optB88-vdW run on (100) RuCu5 surface (C2/m, monoclinic), 3.8 Å thick film finished: work function = 5.03 eV
TM run on (001) Ba2IrO4 surface (I4/mmm, tetragonal), 19.8 Å thick film (remark: doubtful: the run may have ended in a false, metastable or unconverged electronic or spin state) finished: work function = 2.13 eV
PBEsol run on LaZnNiGe2 (I-4m2) finished: density of states within about 0.2 eV of the Fermi level = 0.289 states/eV per atom, shear modulus (Hill average) = 48.60 GPa, Young's modulus (Hill average) = 126.5 GPa, elastic constant C11 = 186.1 GPa, elastic constant C12 = 56.61 GPa, elastic constant C13 = 75.06 GPa
optB88-vdW run on PtSeTe (C2/m), Ga substituting for Pt (next to 6 Se), 1 in 12 finished: density of states within about 0.4 eV of the Fermi level = 0.288 states/eV per atom
vdW-DF3-opt1 run on Ti3InAl2 (P4/mmm), (110) surface, 8.1 Å film (remark: doubtful: it includes the strain energy of another functional's geometry) finished: surface energy = 1.73 J/m²
LDA run on (11-20) AgCrTe2 surface (R-3m, rhombohedral), 3.9 Å thick film (remark: doubtful) finished: density of states within about 0.2 eV of the Fermi level = 0.420 states/eV per atom
PBEsol run on (11-20) Ni2AgAl3 surface (P3m1, trigonal), 6.9 Å thick film (remark: doubtful) finished: density of states within about 0.2 eV of the Fermi level = 0.522 states/eV per atom
SCAN+rVV10 run on Bi3InSe6 (Cmc21, orthorhombic) (remark: doubtful: it includes the strain energy of another functional's geometry) finished: energy of formation = -0.30 eV per atom
HSE06 run on SrPd2SnAs (P4/nmm, tetragonal), neutral Sn vacancy defect (Vac_Sn), 30-atom host supercell, chemical potentials taken from the elemental phases (remark: doubtful: it includes the strain energy of another functional's geometry) finished: defect formation energy = 1.88 eV
PBEsol run on CsNaCdO2 (C2/c) finished: hole mass (harmonic mean over directions) = 1.379 m_e, shear modulus (Hill average) = 11.73 GPa, Young's modulus (Hill average) = 32.63 GPa, highest zone-centre vibration of the computed cell = 458.6 cm⁻¹, Poisson's ratio (Hill average) = 0.391, longitudinal speed of sound in a polycrystal = 3.519 km/s
PBEsol run on NaBa2O6I (Fm-3m, cubic) finished: lattice constant a = 8.372 Å, density = 5.893 g/cm³, mean distance from Ba to its 12 nearest neighbours = 2.965 Å [measured: a = 8.334 Å (time-of-flight neutron powder diffraction)]
r²SCAN run on MgZnIn (P-6m2), (11-20) surface, 13.9 Å film finished: calculated band gap = 0.00 eV